{"formula": "CoNi3", "sg": "I4/mmm", "xc": "PBEsol", "minimum optical phonon frequency ω_min at the Γ point (imaginary modes negative) [cm⁻¹]": 162.8}
{"formula": "B19 TiPt", "sg": "Pmma", "xc": "r2SCAN-L", "density of states within about 0.2 eV of the Fermi energy [states/eV per atom]": 0.994, "mean Fermi speed [10⁵ m/s]": 3.368}
{"formula": "NbRb2O3F", "sg": "I4mm", "xc": "HSE06", "calculated Eg (direct) [eV]": 3.925, "directionally averaged hole effective mass (harmonic mean) [m0]": 1.596}
{"formula": "IrLaSi", "sg": "P213", "case": "at 1 GPa", "xc": "OFR2", "V/N [Å3/atom]": 21.4, "experiment": "IrLaSi (P213) at ambient pressure: volume 21.47 Å³/atom (diffraction)"}
{"formula": "CuH", "sg": "P63mc", "xc": "LDA", "calculated Eg (direct) [eV]": 1.419}
{"formula": "C6H23N3NiO7S", "sg": "P-1", "xc": "rVV10", "maximum local spin moment [μ_B]": 1.573}
{"formula": "Y6SiGe5", "sg": "C2", "xc": "r2SCAN", "density of states within about 0.4 eV of the Fermi energy [states/eV per atom]": 0.474}
{"formula": "NaCl", "sg": "R3m", "case": "+3% biaxial strain in the (11-20) plane, other dimensions held", "xc": "HSE06", "calculated Eg (direct) [eV]": 6.106, "experiment": "unstrained NaCl (Fm-3m): band gap 8.97 eV"}
{"formula": "Pb2GeO4", "sg": "P21/c", "xc": "B1WC", "calculated energy gap [eV]": 3.78}
{"formula": "WMnSrO6", "sg": "P312", "xc": "MACE-MPA-0 (machine-learned potential)", "V/N [Å3/atom]": 14.0}
{"formula": "PrSCl", "sg": "P4/nmm", "xc": "PBEsol+SOC", "maximum local spin moment [μ_B]": 1.877, "maximum magnitude of the site-projected orbital moment [μ_B]": 1.813}
{"formula": "Ti2NbAl5", "sg": "I4/mmm", "xc": "PET-OMat-S (machine-learned potential)", "formation enthalpy [eV per atom]": -0.38}